Calculated properties

| compound | space group | case | experimental value | theory | remark | result |
|---|---|---|---|---|---|---|
| PbCdSSe | R3m | -2% uniaxial strain along [0001] | - | DFT-LDA | - | theoretical band gap 0.42 eV |
| 211 MAX phase V₂AlC | - | - | - | DFT-LDA | - | density of electronic states g(E) within roughly 0.2 eV on either side of the Fermi level 0.540 states/eV per atom |
| W3TiSe6Te2 | Pmm2 | - | - | MACE-MPA-0 (machine-learned potential) | doubtful: it includes the strain energy of another functional's geometry | enthalpy of formation -0.53 eV/atom |
| Sc₂Pb₂CP₂ | P-6m2, hexagonal | - | - | GGA-PBE | - | volume per atom 22.6 Å^3/atom |
| LaPd₂Ge₂ | I4/mmm, tetragonal | at 6 GPa | - | GGA-PBE | - | density of electronic states g(E) within roughly 0.2 eV on either side of the Fermi level 0.545 states/eV per atom |
| Al₄C₂Ge | R3m, rhombohedral | - | - | MACE-MPA-0 (machine-learned potential) | doubtful: it includes the strain energy of another functional's geometry | enthalpy of formation 0.07 eV/atom |
| YAlO₃ | R-3c, rhombohedral | - | - | GGA-PBE | - | energy per atom referenced to the Pnma structure 29.51 meV per atom |
| LaSc2S4Br | P4/mmm | - | - | GGA-PBE | - | bulk modulus B 54 GPa |
| HfZrRe₂Si₂ | Amm2, orthorhombic | - | - | GGA-PBE | - | maximum distance from Zr to its first-shell neighbors 3.009 angstrom |
| Zn₂SSe | P3m1, trigonal | -1.5% biaxial strain in the (0001) plane | - | GGA-PBE | - | energy difference ΔE with respect to the unstrained lattice 4.407 meV per atom; mean in-plane stress σ∥ (positive = tensile) -2.037 GPa |
| Cu2O | Pn-3m | +2.4% biaxial strain in the (111) plane | unstrained Cu2O (Pn-3m): volume = 12.96 Å³/atom (diffraction) | GGA-PBE | - | volume per atom 13.4 Å^3/atom |
| PbCd3S4 | R3m | - | - | PET-MAD-S 1.6 (machine-learned potential) | - | volume per atom 27.5 Å^3/atom |
| TaNbSb₂ | Imm2, orthorhombic | - | - | r²SCAN | - | enthalpy of formation -0.11 eV/atom |
| CdCo₂O₄ | Pmmn, orthorhombic | - | - | GGA-PBE | doubtful | conduction-band effective mass 0.62 m₀ |
| Sc₄InBN₆ | P3m1, trigonal | - | - | MACE-MPA-0 (machine-learned potential) | - | volume per atom 13.5 Å^3/atom |
| EuPt₂As₂ | P4/nmm, tetragonal | - | - | PBE+U | - | enthalpy of formation -0.77 eV/atom |
| AlNbO₄ | P2₁/c, monoclinic | - | - | MACE-MPA-0 (machine-learned potential) | without LO-TO splitting | maximum zone-center phonon frequency (no LO-TO splitting) 759 cm^-1 |
| cubic BaTiO3 | Pm-3m | +2.4% biaxial strain in the (110) plane | unstrained BaTiO3 (Pm-3m): volume = 12.86 Å³/atom (diffraction) | rigid-ion Morse (force field) | - | volume per atom 13.3 Å^3/atom |
| Ti₂N₂ClBr | Pmm2, orthorhombic | +1.5% biaxial strain in the (001) plane, other dimensions held | - | HSE | - | theoretical band gap 1.47 eV |
| ZrTaC₂ | R-3m, rhombohedral | - | - | WC | - | density of electronic states g(E) within roughly 0.2 eV on either side of the Fermi level 0.262 states/eV per atom |
| Ba2ZrSnO6 | P4/mmm | - | - | SevenNet-l3i5+D3(BJ) (machine-learned potential) | - | bulk modulus B 151 GPa |
| Pb₂SnZr₃O₉ | P-3m1, trigonal | - | - | GGA-PBE | doubtful: it includes the strain energy of another functional's geometry | enthalpy of formation -2.54 eV/atom |
| PdAuSn₈ | C222, orthorhombic | +1% biaxial strain in the (001) plane | - | GGA-PBEsol | doubtful | energy difference ΔE with respect to the unstrained lattice 1.687 meV per atom |
| MnFeNi₆ | P4/mmm, tetragonal | - | - | DFT-LDA | - | density of electronic states g(E) within roughly 0.4 eV on either side of the Fermi level 0.943 states/eV per atom; spin polarisation near the Fermi level -16.74 %; largest single-site spin moment (m_max) 2.962 Bohr magnetons |